Calculated properties

r²SCAN+U predicts that MnB2O4 (space group Ama2) has a theoretical minimum direct band gap of 4.67 eV. r²SCAN gives ThCr2Si2-type BaRu2As2 (space group I4/mmm) a theoretical density of 7.57 g/cc, a cohesive energy per atom of 4.89 eV per atom and a N(E$_{F}$) of 0.34 per eV per atom. r²SCAN predicts that Pb2FeCl2F4 (space group I4/mmm) has a largest atom-resolved magnetic moment of 3.43 Bohr magnetons, a magnetisation μ$_{0M}$ of 0.00 T, a Fermi-level spin polarization magnitude of 0.0 % and a ferromagnetic stabilization energy relative to the lowest competing magnetic order of -34.7 meV per magnetic atom. r²SCAN+U+rVV10 predicts that CoRbI$_{4}$ (space group P$\bar{1}$, triclinic) has a theoretical density of 4.33 g/cc and an energy above the convex hull of competing phases of 103 meV per atom. r²SCAN gives GaRh (space group P6$_{3}$/mmc, hexagonal) a magnetization M of 0.00 Bohr magnetons per atom. r²SCAN predicts that Ni$_{12}$Fe$_{5}$La$_{2}$ (space group R$\bar{3}$m, rhombohedral) has an E$_{f}$ of -0.15 eV per atom. HSE predicts that TlRbO (space group C2/m, monoclinic) has a theoretical VBM–CBM gap of 1.96 eV. r²SCAN+D4 predicts that POCl$_{5}$ (space group Pc, monoclinic) has an E$_{f}$ of -0.94 eV per atom. r²SCAN gives HgKRbBr$_{4}$ (space group Cmcm, orthorhombic) a theoretical density of 3.71 g/cc, an energy above the convex hull of competing phases of 40 meV per atom and a cohesive energy per atom of 2.41 eV per atom. r²SCAN+rVV10 gives GdLi$_{3}$F$_{6}$ (space group P4/nmm, tetragonal) a volume per atom of 10.3 Å^3/atom. r²SCAN+U gives CsCoF4 (space group P4/mbm) a volume per atom of 16.2 Å^3/atom. Measurements on CsCoF4 (I-4c2) find a volume of 16.69 Å³/atom (diffraction). r²SCAN predicts that AlPO4 (space group P3121) has a volume per atom of 15.8 Å^3/atom. Experimentally, AlPO4 (P-43n) has a volume of 20.21 Å³/atom (20 K, diffraction). r²SCAN+rVV10 predicts that Rb3YBr6 (space group P21/c) has an E$_{f}$ of -2.08 eV per atom. r²SCAN gives MgAu4Sn5 (space group R3m) a volume per atom of 23.5 Å^3/atom. r²SCAN predicts that ZrCuKS$_{3}$ (space group Cmcm, orthorhombic) has an energy required to release solid S of 1.77 eV per atom and a weight loss as sulfur in the first decomposition step of 8.3 %. r²SCAN gives V2ReNi (space group Fm-3m) a volume per atom of 13.2 Å^3/atom. GGA-PBE predicts that In2Hf5O13 (space group P1) has a theoretical density of 9.27 g/cc, an energy above the convex hull of competing phases of 63 meV per atom and a cohesive energy per atom of 6.79 eV per atom. PBEsol+DMFT at 600 K gives rutile vanadium(IV) oxide (space group P4$_{2}$/mnm, tetragonal) (double counting: following, kelvin: 600) a minimum of the magnetic-ion character at the VBM and at the CBM (DMFT, 0 if gapless or if the gap is set by a wide band) of 0.0 %. r²SCAN predicts that Lu$_{2}$BaO$_{4}$ (space group Pnma, orthorhombic) has a magnetization M of 0.00 Bohr magnetons per atom. GGA-PBE predicts that VScY$_{2}$O$_{6}$ (space group P2$_{1}$/c, monoclinic) has a theoretical minimum direct band gap of 0.26 eV. r²SCAN gives Rh$_{2}$HfB$_{2}$ (space group Cc, monoclinic) an E$_{f}$ of -0.81 eV per atom. r²SCAN predicts that Zr2Co (space group I4/mcm) has an E$_{f}$ of -0.17 eV per atom. When it is measured, the formation enthalpy is -79.3 kJ/mol, or -0.274 eV per atom (by direct synthesis calorimetry). r²SCAN predicts that Ag$_{2}$IrGd$_{6}$ (space group P$\bar{6}$2m, hexagonal) has a shear elastic modulus of 17 GPa and a Young's modulus (Y) of 47 GPa. r²SCAN gives HfNiBeB3 (space group Amm2) a shear elastic modulus of 147 GPa and a Young's modulus (Y) of 360 GPa. r²SCAN+U gives TcNiLa$_{2}$O$_{6}$ (space group P2$_{1}$/c, monoclinic) a largest atom-resolved magnetic moment of 1.68 Bohr magnetons, a magnetisation μ$_{0M}$ of 0.00 T and a ferromagnetic stabilization energy relative to the lowest competing magnetic order of -14 meV per magnetic atom. GGA-PBE gives CrVO4-type iron orthovanadate an E$_{f}$ of -1.86 eV per atom. Experiment gives FeVO4 (P-1) a formation enthalpy of -277.72 kcal/mol (298 K). r²SCAN+U predicts that NiCsO$_{2}$ (space group C2/m, monoclinic) has a theoretical minimum direct band gap of 1.88 eV. r²SCAN+D3 predicts that Lu$_{2}$Si$_{3}$O$_{9}$ (space group P$\bar{6}$2m, hexagonal) has a volume per atom of 12.8 Å^3/atom. r²SCAN+rVV10 predicts that TiZnCu$_{2}$Se$_{4}$ (space group I$\bar{4}$, tetragonal) has a K$_{0}$ of 73 GPa. the Hubbard-I limit (on PBEsol, with multiplets scaled to measurement) predicts that fluorite europous fluoride has a f-ion valence in the Hubbard-I approximation of 2. r²SCAN gives Ni$_{6}$Si$_{2}$B (space group P$\bar{6}$2m, hexagonal) an E$_{f}$ of -0.47 eV per atom. HSE gives Na2AgCl3 (space group I4/mmm) a theoretical VBM–CBM gap of 3.48 eV.